GeLiOsV in No. 216 was studied in MS-PBEl, where its volume equals 13 Å³/atom. Experiment gives TaC (Fm-3m) a volume of 11.04 Å³/atom (diffraction). Within DFT (PBEsol), rock-salt TaC in Fm-3m is found to have a volume of 11 Å³/atom. Within DFT (PBEsol), BiHf₄Ir₄Sb₃ in No. 215 is found to have a volume of 21 Å³/atom. Within DFT (PBEsol), Fe₂MoSi in No. 139 is found to have a volume of 12 Å³/atom. Within PET-MAD-S 1.6 (machine-learned potential), Br₅Fr₂NbSe in No. 107 is found to have a volume of 36 Å³/atom. AlNaS₂ in No. 5 was studied in DFT (r2SCAN), where its volume equals 33 Å³/atom. Pb2SiGe3 in Cm (at 6 GPa) was studied in DFT (LDA), where its volume equals 24 Å³/atom. Within DFT (r2SCAN), Al₂Ru₃Ta in No. 123 is found to have a volume of 14 Å³/atom. Sr2AgAuO4 in C2/m was studied in AM05, where its volume equals 16 Å³/atom. Within r2SCAN+SOC, TaAu5 in C2/m is found to have a volume of 17 Å³/atom. Measurements on unstrained YN (Fm-3m) find a volume of 14.50 Å³/atom (diffraction). rock-salt YN in Fm-3m (+0.5% biaxial strain in the (001) plane) was studied in HISS, where its volume equals 15 Å³/atom. Within DFT (r2SCAN), CuGaV₄ in No. 65 is found to have a volume of 13 Å³/atom. Measurements on LaScO3 (Pnma) find a volume of 13.31 Å³/atom (diffraction). Within MACE-MPA-0 (machine-learned potential), lanthanum scandate in No. 74 is found to have a volume of 14 Å³/atom. AuCoTa in No. 194 was studied in DFT (PBEsol), where its volume equals 15 Å³/atom. Experimentally, Zn2GeO4 (R-3) has a volume of 13.41 Å³/atom (diffraction). Within DFT (PBEsol), cubic spinel zinc germanate in No. 227 is found to have a volume of 10 Å³/atom. GeHgRu₃Si in No. 139 was studied in DFT (r2SCAN), where its volume equals 14 Å³/atom. AlCo₃V₂ in No. 123 was studied in DFT (r2SCAN), where its volume equals 12 Å³/atom. AlGaTe₃ in No. 36 was studied in DFT (LDA), where its volume equals 28 Å³/atom. Within LC-ωPBE, Al₅P₄Sb in No. 119 is found to have a volume of 21 Å³/atom. SiGe5P8 in Cc was studied in DFT (r2SCAN), where its volume equals 22 Å³/atom. NbV₂W₅ in No. 139 was studied in PET-OMAD-S (machine-learned potential), where its volume equals 15 Å³/atom. In experiments on unstrained Si (Fd-3m), the volume is 20.02 Å³/atom (298 K, diffraction). Si in C2/m (+4.5% biaxial strain in the (001) plane) was studied in SCC-DFTB (tight binding), where its volume equals 22 Å³/atom. AlBaInTe₄ in No. 125 was studied in DFT (PBEsol), where its volume equals 36 Å³/atom. Within vdW-DF2, Hf₃MgZnZr in No. 139 is found to have a volume of 22 Å³/atom. When Ga (Cmcm) is measured, the volume is 18.68 Å³/atom (257 K, diffraction). gallium in No. 63 was studied in MS1, where its volume equals 18 Å³/atom. CaN₄SrZr₂ in No. 99 was studied in DFT (LDA), where its volume equals 16 Å³/atom. Be₃HgTe₄ in No. 215 (-1.5% biaxial strain in the (110) plane) was studied in PET-OMAD-S (machine-learned potential), where its volume equals 25 Å³/atom. Within hybrid DFT (HSE06), Al₂BiGa₃P₄ in No. 160 is found to have a volume of 22 Å³/atom. Co₂Ru₃W in No. 187 was studied in r2SCAN+rVV10, where its volume equals 13 Å³/atom. Ba₅In in No. 123 was studied in DFT (r2SCAN), where its volume equals 57 Å³/atom. As₂B₃Sb in No. 119 (+2% biaxial strain in the (001) plane) was studied in WC, where its volume equals 15 Å³/atom. BaMgPd2Zn2 in P-3m1 (+1% biaxial strain in the (11-20) plane) was studied in GAM, where its volume equals 23 Å³/atom.